Simulation summary

Formula & Symmetry & System & Method & Result & experiment \\
\hline
NiRu & P4/mmm, #123 & - & DFT-r2SCAN & ρ_calc 11.02 g cm⁻³; nearest-neighbor distance averaged over all atoms 2.570 Å; a 2.570 Å; cell length c 3.646 Å; ⟨d⟩ from the Ru site to its 12 NNs 2.573 Å & - \\
titanium(IV) nitride & C2/m, #12 & - & DFT-r2SCAN & ρ_calc 4.440 g cm⁻³; nearest-neighbor distance averaged over all atoms 2.005 Å; a 9.861 Å; b-axis length 2.977 Å; cell length c 5.244 Å; conventional-cell β 104.1 degrees & - \\
LiLuSeTe & P3m1 & - & DFT-r2SCAN & ρ_calc 5.905 g cm⁻³; nearest-neighbor distance averaged over all atoms 2.645 Å; a 4.205 Å; cell length c 7.135 Å; ⟨d⟩ from the Lu site to its 6 NNs 2.932 Å & - \\
PtSn & P2_13, #198 & - & DFT-r2SCAN & ρ_calc 12.94 g cm⁻³; nearest-neighbor distance averaged over all atoms 2.731 Å; a 5.441 Å; ⟨d⟩ from the Pt site to its 13 NNs 3.237 Å & PtSn (niggliite, nickeline group, P63/mmc): density 13.18 g/cm³ \\
BCaKN2 & I-4m2, #119 & - & DFT-HSE06 & ρ_calc 1.890 g cm⁻³; nearest-neighbor distance averaged over all atoms 1.831 Å; a 4.788 Å; cell length c 9.046 Å; ⟨d⟩ from the K site to its 4 NNs 2.564 Å & - \\
BaGeMg & F-43m, #216 & - & DFT-r2SCAN & ρ_calc 3.957 g cm⁻³; nearest-neighbor distance averaged over all atoms 3.172 Å; mean separation ⟨d⟩ between magnesium and its 4 closest neighbors 3.172 Å; mean separation ⟨d⟩ between barium and its 4 closest neighbors 3.172 Å & BaGeMg (anti-PbFCl type, P4/nmm): density 4.54 g/cm³ (directly measured density) \\
LiZn2GaSe4 & I-42m & - & DFT-r2SCAN & ρ_calc 4.737 g cm⁻³; nearest-neighbor distance averaged over all atoms 2.438 Å; a 5.735 Å; cell length c 11.15 Å; ⟨d⟩ from the Se site to its 4 NNs 2.461 Å & - \\
H4KNa3Pt2 & P-4m2, #115 & - & DFT-r2SCAN & ρ_calc 4.506 g cm⁻³; nearest-neighbor distance averaged over all atoms 1.997 Å; a 5.011 Å; cell length c 7.370 Å; ⟨d⟩ from the Na site to its 4 NNs 2.513 Å & - \\
karrooite (magnesium dititanate) & Cmcm, #63 & - & DFT-r2SCAN & ρ_calc 3.659 g cm⁻³; nearest-neighbor distance averaged over all atoms 1.886 Å; a 3.729 Å; b-axis length 9.725 Å; cell length c 10.01 Å; ⟨d⟩ from the Ti site to its 6 NNs 1.976 Å & density 3.66 g/cm³ (theoretical full density), a = 3.745, b = 9.728, c = 9.99 Å (diffraction, on the paper's own axes) \\
ordered Hg0.25Zn0.75Te & P-43m, #215 & - & DFT-r2SCAN & ρ_calc 6.240 g cm⁻³; nearest-neighbor distance averaged over all atoms 2.679 Å; a 6.226 Å; ⟨d⟩ from the Te site to its 4 NNs 2.698 Å & - \\
MgSe2Ti3Zr3 & P-62m, #189 & - & DFT-r2SCAN & ρ_calc 6.002 g cm⁻³; nearest-neighbor distance averaged over all atoms 2.712 Å; a 7.071 Å; cell length c 3.831 Å; ⟨d⟩ from the Mg site to its 6 NNs 2.617 Å & - \\
GaTi2Zn & P4/mmm, #123 & - & DFT-r2SCAN & ρ_calc 6.267 g cm⁻³; nearest-neighbor distance averaged over all atoms 2.778 Å; a 2.796 Å; cell length c 7.825 Å; ⟨d⟩ from the Ga site to its 12 NNs 2.782 Å & - \\
ordered In0.5Ga0.5O & P3m1, #156 & - & r2SCAN+D3(BJ) & ρ_calc 6.163 g cm⁻³; nearest-neighbor distance averaged over all atoms 2.022 Å; a 3.256 Å; cell length c 12.71 Å; ⟨d⟩ from the O site to its 3 NNs 2.022 Å & - \\
CHfOZr & R3m, #160 & - & DFT-PBEsol & ρ_calc 10.04 g cm⁻³; nearest-neighbor distance averaged over all atoms 2.253 Å; a 3.183 Å; cell length c 16.83 Å; ⟨d⟩ from the O site to its 6 NNs 2.398 Å & - \\
Ag2S & C2/m & - & rVV10 & ρ_calc 6.762 g cm⁻³; nearest-neighbor distance averaged over all atoms 2.584 Å; mean separation ⟨d⟩ between silver and its 6 closest neighbors 2.797 Å & Ag2S (α, monoclinic, P21/c): density 7.26 g/cm³ (X-ray) \\
As2Ca2CsRb & P4mm, #99 & - & DFT-r2SCAN & ρ_calc 3.432 g cm⁻³; nearest-neighbor distance averaged over all atoms 3.190 Å; a 5.166 Å; cell length c 8.128 Å; ⟨d⟩ from the As site to its 4 NNs 2.968 Å & - \\
Cu6S4Se4SnTe & Imm2, #44 & - & DFT-r2SCAN & ρ_calc 5.302 g cm⁻³; nearest-neighbor distance averaged over all atoms 2.341 Å; a 7.758 Å; b-axis length 7.856 Å; cell length c 11.01 Å; ⟨d⟩ from the Te site to its 10 NNs 2.764 Å & - \\
Cs2Fe4SSe3 & Amm2, #38 & - & DFT-PBEsol & ρ_calc 6.281 g cm⁻³; nearest-neighbor distance averaged over all atoms 2.452 Å; a 5.314 Å; b-axis length 5.314 Å; cell length c 14.20 Å; ⟨d⟩ from the Fe site to its 4 NNs 2.254 Å & - \\
CdPb4Te5 & R-3m, #166 & - & DFT-PBEsol & ρ_calc 8.188 g cm⁻³; nearest-neighbor distance averaged over all atoms 3.157 Å; a 4.496 Å; cell length c 54.88 Å; ⟨d⟩ from the Te site to its 6 NNs 3.177 Å & - \\
VF3 & Pm-3m & - & DFT-r2SCAN & ρ_calc 3.152 g cm⁻³; nearest-neighbor distance averaged over all atoms 1.923 Å; a 3.846 Å; ⟨d⟩ from the V site to its 6 NNs 1.923 Å & VF3 (rhombohedral, R-3c): density 3360 kg/m³ \\
Al2In2SnO8 & C2/m & - & DFT-r2SCAN & ρ_calc 5.344 g cm⁻³; nearest-neighbor distance averaged over all atoms 1.879 Å; b-axis length 3.181 Å; cell length c 9.769 Å; conventional-cell β 123.4 degrees; mean separation ⟨d⟩ between indium and its 4 closest neighbors 2.136 Å & - \\
C3Ti2W & Cm, #8 & - & DFT-r2SCAN & ρ_calc 8.198 g cm⁻³; nearest-neighbor distance averaged over all atoms 2.146 Å; a 7.359 Å; b-axis length 2.975 Å; cell length c 6.022 Å; conventional-cell β 104.2 degrees & - \\
Be3SeTe4Zn2 & R3m, #160 & - & DFT-r2SCAN & ρ_calc 5.210 g cm⁻³; nearest-neighbor distance averaged over all atoms 2.424 Å; a 4.069 Å; cell length c 49.82 Å; ⟨d⟩ from the Be site to its 4 NNs 2.453 Å & - \\
ZrZn6 & Fm-3m & - & DFT-r2SCAN & ρ_calc 6.308 g cm⁻³; nearest-neighbor distance averaged over all atoms 2.823 Å; a 7.985 Å; ⟨d⟩ from the Zn site to its 10 NNs 2.823 Å & - \\
CHfTeZr & P6_3mc, #186 & - & DFT-r2SCAN & ρ_calc 9.494 g cm⁻³; nearest-neighbor distance averaged over all atoms 2.493 Å; a 3.542 Å; cell length c 13.18 Å; ⟨d⟩ from the Te site to its 6 NNs 2.955 Å & - \\
ZrVN2 & Pmma & - & DFT-r2SCAN & ρ_calc 6.671 g cm⁻³; nearest-neighbor distance averaged over all atoms 2.192 Å; a 5.361 Å; b-axis length 3.022 Å; cell length c 5.228 Å; ⟨d⟩ from the V site to its 6 NNs 2.200 Å & - \\
CCaGe & P4/nmm, #129 & - & DFT-r2SCAN & ρ_calc 3.856 g cm⁻³; nearest-neighbor distance averaged over all atoms 2.055 Å; a 3.765 Å; cell length c 7.578 Å; first-shell ⟨d⟩ at the C site 1.802 Å & - \\
double perovskite strontium aluminum niobate & - & uniaxial strain ∥ [110]: +1.6% & DFT-r2SCAN & ρ_calc 5.453 g cm⁻³; nearest-neighbor distance averaged over all atoms 2.088 Å; distance from strontium to the closest atom in its first coordination shell 2.747 Å; longest Sr bond length in the first coordination shell 2.798 Å; mean transverse strain ε_trans -0.357 % & - \\
CsLiO2Pd & C2/m, #12 & - & DFT-PBEsol & ρ_calc 5.112 g cm⁻³; nearest-neighbor distance averaged over all atoms 2.174 Å; a 11.93 Å; b-axis length 5.585 Å; cell length c 5.820 Å; conventional-cell β 111.1 degrees & - \\
B19 NbPt & - & - & DFT-r2SCAN & ρ_calc 14.74 g cm⁻³; nearest-neighbor distance averaged over all atoms 2.789 Å; a 4.624 Å; b-axis length 2.789 Å; cell length c 5.032 Å; ⟨d⟩ from the Nb site to its 12 NNs 2.845 Å & - \\
BiOS & I4/mmm, #139 & - & DFT-PBEsol & ρ_calc 7.686 g cm⁻³; nearest-neighbor distance averaged over all atoms 2.246 Å; a 3.909 Å; cell length c 14.53 Å; first-shell ⟨d⟩ at the S site 2.066 Å & - \\
Au2Ba3PtSb3 & R32, #155 & - & DFT-r2SCAN & ρ_calc 8.139 g cm⁻³; nearest-neighbor distance averaged over all atoms 2.985 Å; a 8.118 Å; cell length c 14.65 Å; ⟨d⟩ from the Sb site to its 3 NNs 2.706 Å & - \\